{"formula": "cubic vanadium(II) phosphate (V3(PO4)2)", "sg": "P4332", "xc": "r²SCAN", "energy of formation [eV per atom]": -2.41}
{"formula": "rhombohedral TmTi30C31", "sg": "R-3", "xc": "r²SCAN", "energy of formation [eV per atom]": -0.94}
{"formula": "orthorhombic Ba4InAs3Te", "sg": "Cmmm", "xc": "r2SCAN+rVV10", "volume [Å³ per atom]": 36.3}
{"formula": "rhombohedral Li3Sb(OH)6Cl2", "sg": "R-3m", "case": "(11-20)-oriented surface", "xc": "r²SCAN", "surface energy [J/m²]": 0.35}
{"formula": "orthorhombic CdV2O5", "sg": "Cmcm", "xc": "r²SCAN", "density [g/cm³]": 4.33, "energy above competing phases [meV/atom]": 37, "cohesive energy [eV/atom]": 5.37}
{"formula": "NaRh2H7", "sg": "Cmmm", "case": "(010) surface, another cut", "xc": "r²SCAN", "surface energy [J/m²]": 0.75}
{"formula": "tetragonal Mg4Cd10SiTe16", "sg": "I-42m", "xc": "r2SCAN+rVV10", "net moment [μB per atom]": 0.00}
{"formula": "rhombohedral Ti6Al2C5", "sg": "R-3m", "xc": "r²SCAN", "density [g/cm³]": 4.30, "energy above competing phases [meV/atom]": 41, "cohesive energy [eV/atom]": 6.48, "states at Fermi level [per eV per atom]": 0.28}
{"formula": "triclinic Rb5Ba3WSb3O16", "sg": "P1", "xc": "r²SCAN", "energy of formation [eV per atom]": -2.16}
{"formula": "LaRuSi", "sg": "P4/nmm", "case": "(001) surface", "xc": "RPBE", "adsorption energy of N by RPBE [eV]": -0.96}
{"formula": "triclinic LiWO3", "sg": "P-1", "xc": "r²SCAN", "volume [Å³ per atom]": 10.7}
{"formula": "trigonal ordered Sr2Hf0.5Ti0.5GeO6", "sg": "P3221", "xc": "r²SCAN", "bulk modulus [GPa]": 187}
{"formula": "orthorhombic TiTa2Si6", "sg": "Cmcm", "xc": "r2SCAN+rVV10", "volume [Å³ per atom]": 14.6}
{"formula": "orthorhombic LiMg4CrF12", "sg": "P21212", "xc": "r²SCAN", "volume [Å³ per atom]": 10.8}
{"formula": "triclinic ordered Li2MgGe0.5Si1.5Te2S4", "sg": "P1", "xc": "r2SCANh", "calculated band gap [eV]": 2.66}
{"formula": "monoclinic Sr3YAlNb4SiO14", "sg": "P21", "xc": "HSE", "calculated least direct gap [eV]": 2.47}
{"formula": "orthorhombic zinc metatitanate (ZnTiO3)", "sg": "Imma", "measured": "ZnTiO3 (R-3): band gap 3.06 eV", "xc": "PBE0", "calculated band gap [eV]": 4.93}
{"formula": "InGeAsO6", "sg": "P312", "xc": "HSE", "volume [Å³ per atom]": 10.4}
{"formula": "tetragonal LiAgMg3Ge2S8", "sg": "P-4", "xc": "r²SCAN", "calculated band gap [eV]": 2.28}
{"formula": "monoclinic Li3CaYSiN4", "sg": "C2/m", "xc": "r²SCAN", "density [g/cm³]": 3.50, "energy above competing phases [meV/atom]": 68, "cohesive energy [eV/atom]": 4.65}
{"formula": "triclinic La3B3N", "sg": "P-1", "xc": "GGA-PBEsol", "volume [Å³ per atom]": 18.4}
{"formula": "LuInF6", "sg": "R-3", "case": "(11-20) surface", "xc": "r²SCAN", "surface energy [J/m²]": 0.86}
{"formula": "Ag6Be2GaSn2MoTe12", "sg": "Fmm2", "xc": "r2SCAN+rVV10", "volume [Å³ per atom]": 30.1}
{"formula": "monoclinic Ra4Bi2RhIrO10", "sg": "C2", "case": "(001)-oriented surface", "xc": "HSE06, as a correction to r2SCAN", "remark": "from the mean of two faces 0.9 eV apart", "ionisation energy by HSE06 [eV]": 2.71, "electron affinity by HSE06 [eV]": 1.68}
{"formula": "orthorhombic tricalcium diarsenide (Ca3As2)", "sg": "Fddd", "case": "no spin", "xc": "r²SCAN", "energy of formation [eV per atom]": -1.23}
{"formula": "orthorhombic Be11NiSe12", "sg": "Fdd2", "xc": "HSEsol", "density [g/cm³]": 5.26, "energy above competing phases [meV/atom]": 461}
{"formula": "orthorhombic YOsIr", "sg": "Imma", "case": "(301)-oriented surface", "xc": "r²SCAN", "work function [eV]": 3.58}
{"formula": "2H-BaMnO3", "sg": "P63/mmc", "xc": "a learned potential, on slabs that it relaxed and DFT didn't", "mean surface energy of the equilibrium shape, from slabs that a learned potential relaxed and DFT didn't [J/m²]": 0.94, "share of the equilibrium shape on its main form of face, from slabs that a learned potential relaxed and DFT didn't [%]": 61, "flatness of the equilibrium shape, from slabs that a learned potential relaxed and DFT didn't": 1, "elongation of the equilibrium shape, from slabs that a learned potential relaxed and DFT didn't": 1.79, "sphericity of the equilibrium shape, from slabs that a learned potential relaxed and DFT didn't": 0.89}
{"formula": "rhombohedral Sn2AsTe", "sg": "R3m", "xc": "r2SCAN+rVV10", "net moment [μB per atom]": 0.00}
{"formula": "orthorhombic NaNi34Zn23GaGe5", "sg": "Cmmm", "case": "pH: 7", "xc": "a Pourbaix diagram (r2SCAN, with tabulated energies of ions and oxides)", "driving force to decompose in water at pH 7 and 0 V [eV per atom]": 0.31, "share of its atoms other than O and H that dissolve or leave as gas at pH 7 and 0 V [%]": 37, "volume of the solids with oxygen that it turns into at pH 7 and 0 V, over its own": 0.0}
{"formula": "wurtz-stannite Li2CdGeO4", "xc": "r²SCAN", "bulk modulus [GPa]": 83}
{"formula": "monoclinic MgBe2(PO4)2", "sg": "P21/c", "case": "(110)-oriented surface", "xc": "r²SCAN", "ionization potential [eV]": 8.50}